DFT results

As measured, Ti3Sb (Pm-3n) has a volume of 17.76 Å³/atom (diffraction).
Q: What does AM05 give for Ti$_3$Sb (titanium antimonide) in Pm-3n?
A: The volume per atom is 17 Å³ per atom.